Computed values

According to PBE+U, Ag2CdVF7 in Imma has a unit-cell edge length a of 7.868 Å, a length of lattice vector b of 11.02 Å and a unit-cell parameter c of 7.922 Å.
According to PBE, orthorhombic PtNiGeSi in Pmn2_1, orthorhombic (under uniaxial strain of +3% in the [010] direction) has a unit-cell edge length a of 3.472 Å, a length of lattice vector b of 5.761 Å, a unit-cell parameter c of 5.894 Å, a density ρ of 9.987 g/cm^3, a nearest-neighbor distance averaged over all atoms of 2.425 Å and a minimum first-shell distance around Ni of 2.374 Å.
According to PBE+U, monoclinic SrFeTaO5 (strontium iron tantalum oxide) in C2/c, monoclinic has a unit-cell edge length a of 7.090 Å, a length of lattice vector b of 9.391 Å, a unit-cell parameter c of 7.623 Å and an angle β between the conventional lattice vectors a and c of 114.7 degrees.
At the PBE+D3(BJ) level, rhombohedral Sb2SeTe2 in R3m, rhombohedral (-1.6% equibiaxial strain in (0001)) shows a unit-cell edge length a of 4.126 Å, a unit-cell parameter c of 29.60 Å, a density ρ of 6.593 g/cm^3, a nearest-neighbor distance averaged over all atoms of 2.939 Å, a minimum first-shell distance around Te of 2.970 Å and a maximum distance from Te to its first-shell neighbors of 3.160 Å.
According to PBE+D3(BJ), trigonal LiGaSSe in P3m1, trigonal (+1% equibiaxial strain in (0001)) has a unit-cell edge length a of 3.901 Å, a unit-cell parameter c of 12.88 Å, a density ρ of 3.673 g/cm^3, a nearest-neighbor distance averaged over all atoms of 2.407 Å, a minimum first-shell distance around Ga of 2.453 Å and a maximum distance from Ga to its first-shell neighbors of 2.511 Å.
At the PBEsol level, monoclinic HfTiSi2 (hafnium titanium silicide) in P2_1/m, monoclinic shows a unit-cell edge length a of 5.100 Å, a length of lattice vector b of 3.685 Å, a unit-cell parameter c of 6.674 Å, a density ρ of 7.482 g/cm^3, a nearest-neighbor distance averaged over all atoms of 2.516 Å and an angle β between the conventional lattice vectors a and c of 91.03 degrees.
At the PBEsol level, trigonal Al6PAs2Sb3 in P3m1, trigonal (+0.75% equibiaxial strain in (0001)) shows a unit-cell edge length a of 4.194 Å, a unit-cell parameter c of 20.36 Å, a density ρ of 3.789 g/cm^3, a nearest-neighbor distance averaged over all atoms of 2.517 Å, a minimum first-shell distance around As of 2.463 Å and a maximum distance from As to its first-shell neighbors of 2.533 Å.
According to rVV10, CrPtS4 in P2/m (+2% biaxial strain in the (100) plane) has a unit-cell edge length a of 4.999 Å, a length of lattice vector b of 3.620 Å, a unit-cell parameter c of 6.207 Å, a density ρ of 5.548 g/cm^3, a nearest-neighbor distance averaged over all atoms of 2.417 Å and a minimum first-shell distance around Cr of 2.409 Å.
According to PBE, trigonal La3Ti2AlO9 (lanthanum titanium aluminum oxide) in P-3m1, trigonal has a unit-cell edge length a of 5.528 Å, a unit-cell parameter c of 6.781 Å, a density ρ of 6.324 g/cm^3 and a nearest-neighbor distance averaged over all atoms of 2.085 Å.
According to PBE+U, monoclinic Li3Ga3VO8 (lithium gallium vanadium oxide) in C2/m, monoclinic has a unit-cell edge length a of 10.18 Å, a length of lattice vector b of 5.953 Å, a unit-cell parameter c of 6.029 Å and an angle β between the conventional lattice vectors a and c of 125.3 degrees.
At the PBE level, orthorhombic Sn2CTe6 in C222, orthorhombic shows a unit-cell edge length a of 7.181 Å, a length of lattice vector b of 14.40 Å, a unit-cell parameter c of 7.808 Å, a density ρ of 4.174 g/cm^3, a nearest-neighbor distance averaged over all atoms of 2.495 Å and a minimum first-shell distance around Te of 2.224 Å.
According to PBEsol, tetragonal YNi2Si2 (yttrium nickel silicide) in I4/mmm, tetragonal (P = 4 GPa) has a unit-cell edge length a of 3.890 Å, a unit-cell parameter c of 9.380 Å, a density ρ of 6.142 g/cm^3, a nearest-neighbor distance averaged over all atoms of 2.409 Å, a minimum first-shell distance around Si of 2.263 Å and a maximum distance from Si to its first-shell neighbors of 2.377 Å. In the lab, YNi2Si2 (I4/mmm) at ambient pressure shows a = 3.963, c = 9.544 Å (powder X-ray diffraction).
According to PBEsol, monoclinic Ga4Al4P3As5 in Pm, monoclinic (under uniaxial strain of -0.8% in the [010] direction) has a unit-cell edge length a of 6.840 Å, a length of lattice vector b of 3.909 Å, a unit-cell parameter c of 12.98 Å, a density ρ of 4.089 g/cm^3, a nearest-neighbor distance averaged over all atoms of 2.394 Å and a minimum first-shell distance around P of 2.364 Å.
According to PBE, rhombohedral In3AlO6 (indium aluminum oxide) in R3, rhombohedral (+0.8% equibiaxial strain in (0001)) has a unit-cell edge length a of 5.435 Å, a unit-cell parameter c of 14.17 Å, a density ρ of 6.426 g/cm^3, a nearest-neighbor distance averaged over all atoms of 2.025 Å, a minimum first-shell distance around O of 1.943 Å and a maximum distance from O to its first-shell neighbors of 2.317 Å.
At the PBE level, monoclinic Na5LiF6 (sodium lithium fluoride) in C2/m, monoclinic (under uniaxial strain of -1% in the [100] direction) shows a unit-cell edge length a of 16.75 Å, a length of lattice vector b of 3.263 Å, a unit-cell parameter c of 5.650 Å, a density ρ of 2.688 g/cm^3, a nearest-neighbor distance averaged over all atoms of 2.254 Å and a minimum first-shell distance around F of 2.176 Å.
According to PBEsol, tetragonal LiBaGaP2 (lithium barium gallium phosphide) in I-4m2, tetragonal (under uniaxial strain of +1% in the [001] direction) has a unit-cell edge length a of 3.964 Å, a unit-cell parameter c of 13.20 Å, a density ρ of 4.418 g/cm^3, a nearest-neighbor distance averaged over all atoms of 2.637 Å, a minimum first-shell distance around Ba of 3.357 Å and a maximum distance from Ba to its first-shell neighbors of 3.357 Å.
At the PBE+D3(BJ) level, monoclinic antimony tribromide in C2/m, monoclinic shows a unit-cell edge length a of 6.979 Å, a length of lattice vector b of 12.10 Å, a unit-cell parameter c of 6.809 Å, a density ρ of 4.436 g/cm^3, a nearest-neighbor distance averaged over all atoms of 2.823 Å and an angle β between the conventional lattice vectors a and c of 109.7 degrees. Experimentally, SbBr3 (phase not stated) has a density of 4.35 g/cm³ (298 K).
At the LDA level, monoclinic MgCd2HgTe4 (magnesium cadmium mercury telluride) in Pm, monoclinic shows a unit-cell edge length a of 7.839 Å, a length of lattice vector b of 4.552 Å, a unit-cell parameter c of 7.857 Å, a density ρ of 6.025 g/cm^3, a nearest-neighbor distance averaged over all atoms of 2.773 Å and an angle β between the conventional lattice vectors a and c of 109.3 degrees.
According to rev-vdW-DF2, GeF2 in P212121 has a unit-cell edge length a of 4.578 Å, a length of lattice vector b of 5.205 Å, a unit-cell parameter c of 7.946 Å, a density ρ of 3.881 g/cm^3, a nearest-neighbor distance averaged over all atoms of 1.907 Å and a minimum first-shell distance around F of 1.901 Å. In the lab, GeF2 (P212121) shows a = 4.682, b = 5.158, c = 8.312 Å (diffraction, on the paper's own axes) and a density of 3.64 g/cm³ (orthorhombic, 298 K).
At the PBEsol level, NiAs-type AuSn shows a unit-cell edge length a of 4.336 Å, a unit-cell parameter c of 5.538 Å, a density ρ of 11.63 g/cm^3, a nearest-neighbor distance averaged over all atoms of 2.815 Å, a minimum first-shell distance around Au of 2.769 Å and a maximum distance from Au to its first-shell neighbors of 2.861 Å. When it is measured, a = 4.323, c = 5.523 Å (NiAs (B8) type, powder, X-ray diffraction) and the density is 11.833 g/cm³ (287.8 K, specific gravity of alloy at this composition).
At the LDA level, orthorhombic Ta2VC3 (tantalum vanadium carbide) in Immm, orthorhombic (-0.75% equibiaxial strain in (100)) shows a unit-cell edge length a of 3.073 Å, a length of lattice vector b of 4.299 Å, a unit-cell parameter c of 9.080 Å, a density ρ of 12.43 g/cm^3, a nearest-neighbor distance averaged over all atoms of 2.137 Å and a minimum first-shell distance around Ta of 2.150 Å.
At the PBE level, In5PAs2Sb2 in R3m (+3% biaxial strain in the (0001) plane) shows a unit-cell edge length a of 4.604 Å, a unit-cell parameter c of 53.97 Å, a density ρ of 5.020 g/cm^3, a nearest-neighbor distance averaged over all atoms of 2.711 Å, a minimum first-shell distance around As of 2.675 Å and a maximum distance from As to its first-shell neighbors of 2.774 Å.
At the r2SCAN level, tetragonal Ba2SnPbO6 (barium tin lead oxide) in P4/mmm, tetragonal (P = 4 GPa) shows a unit-cell edge length a of 4.176 Å, a unit-cell parameter c of 8.366 Å, a density ρ of 7.927 g/cm^3, a nearest-neighbor distance averaged over all atoms of 2.236 Å, a minimum first-shell distance around Ba of 2.924 Å and a maximum distance from Ba to its first-shell neighbors of 2.987 Å.
At the PBEsol level, monoclinic Sn2Si3Ge5 in Cm, monoclinic (+1.2% equibiaxial strain in (100)) shows a unit-cell edge length a of 13.55 Å, a length of lattice vector b of 4.122 Å, a unit-cell parameter c of 10.11 Å, a density ρ of 4.656 g/cm^3, a nearest-neighbor distance averaged over all atoms of 2.466 Å and a minimum first-shell distance around Si of 2.422 Å.
According to PBE, monoclinic Rh-Pd compound RhPd2 in C2/m, monoclinic (under uniaxial strain of -2.25% in the [100] direction) has a unit-cell edge length a of 13.96 Å, a length of lattice vector b of 2.808 Å, a unit-cell parameter c of 4.758 Å, a density ρ of 11.84 g/cm^3, a nearest-neighbor distance averaged over all atoms of 2.696 Å and a minimum first-shell distance around Rh of 2.662 Å.
At the PBEsol level, rhombohedral Sc2GaAlO6 (scandium gallium aluminum oxide) in R3, rhombohedral (P = 7.5 GPa) shows a unit-cell edge length a of 5.078 Å, a unit-cell parameter c of 13.20 Å, a density ρ of 4.779 g/cm^3, a nearest-neighbor distance averaged over all atoms of 1.917 Å, a minimum first-shell distance around Al of 1.860 Å and a maximum distance from Al to its first-shell neighbors of 1.947 Å.
At the PBE level, trigonal WMoN2 (tungsten molybdenum nitride) in P-3m1, trigonal shows a unit-cell edge length a of 2.856 Å, a unit-cell parameter c of 5.754 Å, a density ρ of 12.57 g/cm^3, a nearest-neighbor distance averaged over all atoms of 2.186 Å, a minimum first-shell distance around Mo of 2.194 Å and a maximum distance from Mo to its first-shell neighbors of 2.194 Å.
At the PBEsol level, cubic CsKPtF6 (cesium potassium platinum fluoride) in F-43m, cubic (under uniaxial strain of +3% in the [111] direction) shows a unit-cell edge length a of 8.745 Å, a density ρ of 4.783 g/cm^3, a nearest-neighbor distance averaged over all atoms of 2.183 Å, a minimum first-shell distance around F of 1.951 Å, a maximum distance from F to its first-shell neighbors of 1.952 Å and a mean lateral strain ε_lat of -0.833 %.
At the PBE level, hexagonal lanthanum oxysulfide in P-3m1, trigonal (+1.5% equibiaxial strain in (0001)) shows a unit-cell edge length a of 4.124 Å, a unit-cell parameter c of 6.873 Å, a density ρ of 5.608 g/cm^3, a nearest-neighbor distance averaged over all atoms of 2.524 Å, a minimum first-shell distance around S of 3.064 Å and a maximum distance from S to its first-shell neighbors of 3.064 Å. In the lab, unstrained La2O2S (P-3m1) shows a density of 5.77 g/cm³. In the lab, unstrained La2O2S (hexagonal, P-3m1) shows a = 4.04 Å.
According to PBEsol, tetragonal Cd4HgTe5 (cadmium mercury telluride) in I-4, tetragonal (+1% equibiaxial strain in (001)) has a unit-cell edge length a of 10.37 Å, a unit-cell parameter c of 6.404 Å, a density ρ of 6.214 g/cm^3, a nearest-neighbor distance averaged over all atoms of 2.816 Å, a minimum first-shell distance around Cd of 2.815 Å and a maximum distance from Cd to its first-shell neighbors of 2.816 Å.
At the PBEsol level, Hf3ZrCN3 in Pm shows a unit-cell edge length a of 5.428 Å, a length of lattice vector b of 3.157 Å, a unit-cell parameter c of 5.457 Å, a density ρ of 12.09 g/cm^3, a nearest-neighbor distance averaged over all atoms of 2.257 Å and an angle β between the conventional lattice vectors a and c of 90.07 degrees.
At the PBEsol level, B2 ScRu in Pm-3m (+1% biaxial strain in the (111) plane) shows a unit-cell edge length a of 3.179 Å, a density ρ of 7.548 g/cm^3, a nearest-neighbor distance averaged over all atoms of 2.716 Å, a minimum first-shell distance around Sc of 2.716 Å, a maximum distance from Sc to its first-shell neighbors of 2.766 Å and a lattice strain perpendicular to the (111) planes of -1.040 %. Experiment gives unstrained ScRu (B2, Pm-3m) a density of 7.4 g/cm³. Experiment gives unstrained ScRu (Pm-3m) a = 3.203 Å (diffraction).